{"compound": "C15 Mn2Zr", "space_group": "Fd-3m", "method": "GGA-PBEsol", "magnetization M [μB/atom]": 0.45}
{"compound": "VWS2Se2", "system": "freestanding sheet", "method": "revPBE", "magnetization M [μB/atom]": 0.02}
{"compound": "TiV3O8", "space_group": "P2/m", "system": "at 15 GPa", "method": "r2SCAN meta-GGA", "magnetization M [μB/atom]": 0.25}
{"compound": "Al3Ga2Eu3", "space_group": "P63/mmc", "method": "PBE+U", "magnetization M [μB/atom]": 0.00}
{"compound": "NbMoV2O8", "space_group": "Pmmm", "system": "+1.6% biaxial strain in the (001) plane", "method": "vdW-DF-cx", "magnetization M [μB/atom]": 0.33}
{"compound": "Co6MoNb", "space_group": "P-6m2", "system": "uniaxial [0001] strain of -2.25%", "method": "GGA-PBEsol", "remark": "doubtful", "magnetization M [μB/atom]": 0.05}
{"compound": "CoPd", "space_group": "P4/mmm", "system": "spins ferromagnetic", "measured": "CoPd (alloy, Fm-3m): saturation moment per atom = 1.165 μB (magnetic induction)", "method": "r2SCAN meta-GGA", "magnetization M [μB/atom]": 1.19}
{"compound": "Zn3Mn", "space_group": "Pm-3m", "method": "GGA-PBEsol", "remark": "not the ground state", "magnetization M [μB/atom]": 0.58}
{"compound": "ordered Cs0.5Rb0.5MnF4", "space_group": "P4/nmm", "method": "r2SCAN meta-GGA", "magnetization M [μB/atom]": 0.67}
{"compound": "Sn3CoSr5O12", "space_group": "Cm", "method": "r2SCAN meta-GGA", "magnetization M [μB/atom]": 0.14}
{"compound": "CrNbWN3", "space_group": "Imm2", "method": "GGA-PBEsol", "magnetization M [μB/atom]": 0.46}
{"compound": "V3MnO6F2", "space_group": "Amm2", "method": "r2SCAN meta-GGA", "magnetization M [μB/atom]": 0.67}
{"compound": "Zn7CoFe2O10", "space_group": "P1", "method": "r2SCAN meta-GGA", "magnetization M [μB/atom]": 0.15}
{"compound": "VTiTa2O8", "space_group": "Imm2", "method": "revTPSS", "magnetization M [μB/atom]": 0.25}
{"compound": "VCo3N", "space_group": "Pm-3m", "system": "+1% biaxial strain in the (001) plane", "method": "GGA-PBEsol", "magnetization M [μB/atom]": 0.95}
{"compound": "CoNiCu2", "space_group": "P4mm", "system": "-3.6% biaxial strain in the (001) plane, other dimensions held", "method": "GGA-PBEsol", "magnetization M [μB/atom]": 0.46}